{"compound": "Cd2SSe", "space_group": "P-4m2", "system": "+2% uniaxial strain along [100]", "method": "Stillinger-Weber (force field)", "volume [Å³ per atom]": 26.5}
{"compound": "trigonal Ta2AgCu3", "space_group": "P3m1, #156", "method": "r2SCAN", "density of states within about 0.2 eV of the Fermi level [states/eV per atom]": 0.602}
{"compound": "trigonal GaBN2", "space_group": "P3m1, #156", "system": "-0.8% biaxial strain in the (0001) plane", "method": "r2SCAN", "computed band gap [eV]": 3.33}
{"compound": "InGaO3", "space_group": "Cm", "system": "-3% uniaxial strain along [010]", "method": "PBEsol", "mean electron mass [electron masses]": 0.18}
{"compound": "hexagonal WP", "space_group": "P-6m2, #187", "observed": "WP (Pnma): volume = 14.39 Å³/atom (diffraction)", "method": "PET-OMat-S (machine-learned potential)", "volume [Å³ per atom]": 14.6}
{"compound": "Cd6SeS2Te3", "space_group": "P31m", "method": "PBEsol", "remark": "without LO-TO splitting", "top optical phonon [cm⁻¹]": 263}
{"compound": "GeSiN2O", "space_group": "Cm", "system": "+3% uniaxial strain along [010], other dimensions held", "method": "PBE", "computed band gap [eV]": 3.13}
{"compound": "rock salt ScP", "observed": "volume = 18.74 Å³/atom (diffraction)", "method": "PBEsol", "volume [Å³ per atom]": 18.1}
{"compound": "trigonal Sr2RhMnO6", "space_group": "P-3m1, #164", "method": "PBE+U", "energy of formation [eV per atom]": -2.24}
{"compound": "hexagonal BaReH9", "space_group": "P63/mmc, #194", "method": "PBEsol", "energy of formation [eV per atom]": -0.34}
{"compound": "trigonal Al2NP", "space_group": "P3m1, #156", "method": "LDA", "volume [Å³ per atom]": 14.7}
{"compound": "hexagonal Co6PtNi", "space_group": "P-6m2, #187", "method": "LDA", "remark": "doubtful: it includes the strain energy of another functional's geometry", "energy of formation [eV per atom]": -0.02}
{"compound": "Na2MoO4", "space_group": "Fd-3m", "system": "+2% biaxial strain in the (001) plane", "method": "PBEsol", "energy relative to the unstrained cell [meV/atom]": 3.434, "mean in-plane stress, positive in tension [GPa]": 1.973}
{"compound": "FeSi-type MnSi", "system": "-1.5% biaxial strain in the (001) plane, other dimensions held", "observed": "unstrained MnSi (P213): saturation moment per atom = 0.2 μB (magnetization measurement)", "method": "vdW-DF-cx", "net moment [μB per atom]": 0.45}
{"compound": "Al3PAsSb", "space_group": "P3m1", "method": "PBE", "remark": "doubtful", "mean electronic relative permittivity": 10.10, "long-wavelength refractive index (mean over directions)": 3.179}
{"compound": "CoGa3", "space_group": "P42/mnm", "system": "-0.5% uniaxial strain along [001]", "observed": "unstrained CoGa3 (tetragonal, P42/mnm): band gap = 0 eV (a metal, no gap)", "method": "PBE", "computed band gap [eV]": 0.00}